First-principles data

We ran DFT (PBEsol) on TlInBr6 in R-3 and found that its computed E_gap is 0.6 eV.
When SrSe in Pm-3m (in the BaSe lattice) is calculated with hybrid DFT (HSE06), the computed E_gap is 2.2 eV. Experimentally, unstrained SrSe (NaCl type, Fm-3m) has a band gap of 3.81 eV (single crystal, 2 K, indirect, X conduction band to Gamma valence band).
When CH3Cl in P2_1/c is calculated with DFT-LDA, the computed E_gap is 5.0 eV.
When layered perovskite Nb2Sr2O7 in Cmc2_1 (uniaxially strained by -2% along [100]) is calculated with hybrid DFT (HSE06), the computed E_gap is 4.3 eV. Experimentally, unstrained Nb2Sr2O7 (layered perovskite, Cmc21) has a band gap of 3.9 eV.
We ran r²SCAN+D3(BJ) on Pt2TiS5Se in P3m1 and found that its computed E_gap is 0.2 eV.
When Sc2S2Se in R-3m is calculated with vdW-DF3-opt2, the computed E_gap is 1.7 eV.
When VW2S4Se2 in P3m1 (treated as non-magnetic) is calculated with DFT-LDA, the computed E_gap is 0.0 eV.
When In2Ga3N5 in R3m (+1% uniaxial strain along [11-20]) is calculated with DFT (r2SCAN), the computed E_gap is 0.5 eV. As measured, In2Ga3N5 (alloy, P63mc) has a band gap of 2.05 eV (film, optical transmission).